Calculated properties

[DFT (r2SCAN)] ScCeSi (space group I4/mmm) (remark: doubtful: the cell isn't fully relaxed): atomic volume = 24.7 Å³ per atom [experimental value: volume 24.26 Å³/atom (diffraction)]
[PET-OMAD-S (machine-learned potential)] GaInBP₃ (space group P6₃mc), biaxial ε∥ = -2%, (0001) plane: atomic volume = 18.1 Å³ per atom
[hybrid DFT (HSE06)] CuPt₃Ti₄ (space group Pmmm): atomic volume = 14.9 Å³ per atom
[PET-OMat-S (machine-learned potential)] TaTlK₂Se₄ (space group I4̄2m), biaxial ε∥ = -3.6%, (001) plane: atomic volume = 31.5 Å³ per atom
[DFT (PBEsol)] Ru₂Ti₂C₃N (space group Cmmm): atomic volume = 9.9 Å³ per atom
[vdW-DF-C09] PdTiGe (space group F4̄3m), biaxial ε∥ = +1.5%, (110) plane: atomic volume = 17.4 Å³ per atom [experimental value: unstrained PdTiGe (P-62m): volume 15.52 Å³/atom (293 K, diffraction)]
[rev-vdW-DF2] Hf3TiRh2 (space group P4/mmm): atomic volume = 17.7 Å³ per atom
[PET-OMat-S (machine-learned potential)] ScAgAlSn (space group Pmmm): atomic volume = 19.8 Å³ per atom
[DFT (LDA)] rock salt LaP (space group Fm3̄m): atomic volume = 26.2 Å³ per atom [experimental value: volume 27.34 Å³/atom (diffraction)]
[SCAN] RuN2 (space group Pnnm), +4.5% uniaxial strain along [001]: atomic volume = 9.2 Å³ per atom
[DFT (PBEsol)] ZnRh₂Pt (space group Cmmm): atomic volume = 13.8 Å³ per atom
[DFT (LDA)] ordered Ba₀.₅Ca₀.₅Cu₂Si₂N (space group Cmmm): atomic volume = 15.1 Å³ per atom